Calculated properties

BeGeN2 (I-42d) (-0.8% biaxial strain in the (100) plane) was studied in GGA-PBEsol, where its theoretical electronic band gap equals 3.03 eV. As measured, unstrained BeGeN2 (Pmc21) has a band gap of 4.9 eV (powder, diffuse reflectance).
Within HSE, HgZn3SeTe3 (Pmm2) is found to have a theoretical electronic band gap of 1.19 eV.
the magnesium zinc oxide Mg2Zn3O5 (I4/mmm) (ε_biax = +3% in the (001) plane) was studied in DD-r2SCANH, where its theoretical electronic band gap equals 4.11 eV. As measured, Zn0.6Mg0.4O (alloy, wurtzite, P63mc) has an optical gap of 4.35 eV (film, 298 K, direct-gap plot, excitonic edge, barrier layer, optical transmittance).
Within HSE06@PBE, the lanthanum lutetium oxide LaLuO3 (P3m1) is found to have a theoretical electronic band gap of 6.05 eV. As measured, LaLuO3 (Pnma) has an optical gap of 5.6 eV (at an unstated temperature, on a single crystal).
SrCaZnTeO6 (Cm) was studied in HSEsol+SOC, where its theoretical electronic band gap equals 4.00 eV.
the scandium gallium nitride ScGa4N5 (I4/m) was studied in rev-vdW-DF2, where its theoretical electronic band gap equals 1.36 eV.
VSnSSe3 (Cm) was studied in r2SCAN+rVV10, where its theoretical electronic band gap equals 0.00 eV.
Sn3Se2I2 (C2/m) was studied in rVV10, where its theoretical electronic band gap equals 0.59 eV.